Computed values

formula & space group & system & functional & calculated bandgap energy [eV] & expt. \\
\hline
K₂Pt & Fm-3m & - & DFT-PBE & 1.31 & - \\
NaCl-type ScSb & - & - & revTPSS & 0.00 & - \\
hcp Ru & P6₃/mmc & at 4.5 GPa & SCAN & 0.00 & Ru (hexagonal, P63/mmc) at ambient pressure: band gap = 0 eV (a metal, no gap) \\
In₂GaAs₃ & I-4m2 & on the lattice of In2GaSb3 & DFT-PBE & 0.00 & - \\
TiNb₂CN₂ & P-6m2 & - & DFT-HSE06 & 0.00 & - \\
BeO & P42/mnm & +1.5% shear strain between [100] and [001] & revPBE+D3 & 7.35 & unstrained BeO (P63mc): band gap = 10.6 eV \\
wurtzite AlN & - & at 4.5 GPa & DFT-PBEsol & 4.25 & AlN (P63mc) at ambient pressure: band gap = 6.23 eV (300 K) \\
VCd₃ & I4/mmm & on the lattice of VAl3 & DFT (LDA) & 0.00 & - \\
delafossite ScCuO₂ & R-3m & - & TASK & 2.92 & optical gap = 3.88 eV (3-layer polytype, powder, UV-vis absorption spectra) \\
chalcopyrite AgInS₂ & I-42d & - & GLLB-SC & 1.35 & band gap = 1.9 eV (chalcopyrite) \\
cubic BAs & F-43m & - & HSE06+D3(BJ) & 1.85 & band gap = 1.8 eV (approximate value) \\
ordered In₀.₅Al₀.₅P & P3m1 & +1.6% biaxial strain in the (0001) plane, other dimensions held & HSE06@PBE & 2.26 & In0.5Al0.5P (zincblende random alloy, F-43m): smallest direct gap = 2.6 eV (film, low-temperature optical absorption) \\
beta-NiZn & Pm-3m & - & DFT (LDA) & 0.00 & - \\
ordered Na₀.₇₅Li₀.₂₅Cl & Pm-3m & - & DFT-HSE06 & 6.77 & - \\
hexagonal H₂CdO₂ & - & -2.4% biaxial strain in the (0001) plane, other dimensions held & GW (G₀W₀@PBE) & 3.46 & H2CdO2 (P-3m1): band gap = 4.45 eV (nanostructure, 40 nm, optical absorption) \\
Cs₂RbBiCl₆ & Fm-3m & - & PBE0@PBE & 5.66 & - \\
cubic Laves phase YRh₂ & - & - & DFT-PBEsol & 0.00 & - \\
K₄BrF₃ & Pm-3m & - & HSE06@PBE & 6.85 & - \\
ZnO & F-43m & - & DFT-PBEsol & 0.62 & band gap = 3.27 eV (zinc blende) \\
NaN3 & R-3m & +1.6% biaxial strain in the (0001) plane, other dimensions held & DFT-r2SCAN & 4.48 & - \\
CoAgAl3 & P3m1 & - & LAK & 0.00 & - \\
zinc-blende ZnS & F-43m & - & DFT (LDA) & 2.13 & band gap = 3.7 eV (sphalerite, 0 K) \\
SrMoSe₄ & I4₁/a & - & DFT-r2SCAN & 0.54 & - \\
HfSiC₂ & P-4m2 & -0.75% biaxial strain in the (001) plane & DFT-PBEsol & 0.00 & - \\